Compound; Symmetry; Case; measured; Functional; Calculated energy gap [eV]
hcp elemental cadmium; P63/mmc; +3% [0001]/[11-20] shear strain; unstrained Cd (P63/mmc): band gap 0 eV (a metal, no gap); DFT-PBE; 0.0
Mg2SiO4 (dimagnesium silicate); Fd-3m; -; Mg2SiO4 (forsterite, Pnma): band gap 8.8 eV; PBE+D3(BJ); 4.9
ZrSiC2; R3m; +2.25% uniaxial deformation along [0001], cell otherwise fixed; -; DFT-PBEsol; 0.9
GaBAs2; P-4m2; -; -; HSE06@PBE; 1.0